Simulation summary

| Compound | Symmetry | Case | Theory | Remark | Result | expt. |
|---|---|---|---|---|---|---|
| 2H-PbI2 | P-3m1 | -0.75% biaxial strain in the (0001) plane | PBE+D3(BJ) | - | E$_{strain}$ 0.390 meV/atom; average in-plane normal stress (+ tensile, − compressive) -0.201 GPa | - |
| zinc-blende cadmium(II) telluride | #216 | - | SevenNet-l3i5 (machine-learned potential) | - | mean atomic volume 36.4 Å3/atom | volume 34.01 Å³/atom (diffraction) |
| CsBa | C2/m | - | PBEsol | - | D(E) averaged from about 0.2 eV below to about 0.2 eV above E$_F$ 1.449 states/eV per atom | - |
| Ta1 W3 | #223 | - | MACE-MPA-0 (machine-learned potential) | - | mean atomic volume 16.7 Å3/atom | - |
| GaTe (gallium monotelluride) | - | two-dimensional (2D) nanosheet | SCAN | - | computed E$_g$ (direct) 2.196 eV | - |
| CaPbTi2O6 | P4mm | -1.2% uniaxial strain along [110] | PBEsol | - | electron effective mass 0.71 m_0 | - |
| Ba2 La1 O6 Ru1 | #2 | +2% uniaxial strain along [100] | LAK | - | total magnetic moment per atom 0.30 μ_B/atom | - |
| ordered Ge$_{1.5}$Si$_{1.5}$N$_4$ | #5 | - | LDA | without LO-TO splitting | highest phonon wavenumber at q = 0 (without LO–TO splitting) 926 cm⁻¹ | - |
| Cu1 In1 | #166 | at 10 GPa | LDA | - | mean atomic volume 15.3 Å3/atom | - |
| O5 Sn1 W1 | #6 | +2.25% biaxial strain in the (010) plane | r2SCAN | - | cell parameter a 3.878 angstrom; lattice constant b 3.756 angstrom; c lattice constant 6.846 angstrom; theoretical density 6.426 g/cc; ⟨d$_{NN}$⟩ 1.894 angstrom; shortest W–X distance (X in the first shell) 1.811 angstrom | - |
| K$_2$SnBr$_6$ (potassium hexabromostannate(IV)) | #14 | -0.5% biaxial strain in the (001) plane | HSE06@PBE | - | computed energy band gap 2.85 eV | - |
| NbTiAl10 | P312 | - | PET-OMat-S (machine-learned potential) | - | wavenumber of the lowest-lying optical phonon at the Brillouin zone centre (negative if imaginary) 137.7 cm⁻¹ | - |
| rhombohedral elemental antimony | - | - | vdW-DF-C09 | doubtful | D(E) averaged from about 0.2 eV below to about 0.2 eV above E$_F$ 0.064 states/eV per atom | - |
| HfGeO4 | Cmmm | - | GW (G₀W₀@PBEsol) | - | computed E$_g$ (direct) 3.435 eV | - |
| ScTaH2 | Pmmm | +0.75% biaxial strain in the (001) plane | PBEsol | - | longest Ta–neighbour distance in the first coordination sphere 1.904 angstrom; perpendicular strain ε$_⊥$ along the (001) normal -0.647 % | - |
| ordered In$_{0.25}$Ga$_{0.375}$Al$_{0.375}$N | #6 | - | PBEsol | - | shortest N–X distance (X in the first shell) 1.867 angstrom; longest N–neighbour distance in the first coordination sphere 2.179 angstrom | - |